According to DFT (r2SCAN), tetragonal LiBO2 (lithium metaborate) in I-42d has a volume of 7.1 Å³ per atom. Measurements on LiBO2 (P21/c) find a volume of 9.26 Å³/atom (diffraction).
According to DFT (r2SCAN), monoclinic Ba3BiO6 (barium bismuth oxide) in P21/c (remark: with most of the surface rearranged) has an elongation of the equilibrium shape of 1.31, a flatness of the equilibrium shape of 1.04, a share of the equilibrium shape on its main form of face of 29 %, a mean surface energy of the equilibrium shape of 0.331 J/m², a formation energy of a 5 nm particle of -2.082 eV per atom and a sphericity of the equilibrium shape of 0.89.
At the DD-RSH-CAM with spin-orbit coupling level, kesterite Ag2ZnGeS4 shows a calculated band gap of 2.70 eV. Measurements on Ag2ZnGeS4 (tetragonal, I-42m) find a band gap of 2.5 eV.
According to DFT (r2SCAN), MgZn2O3 in Cmc21 has a volume of 11.8 Å³ per atom.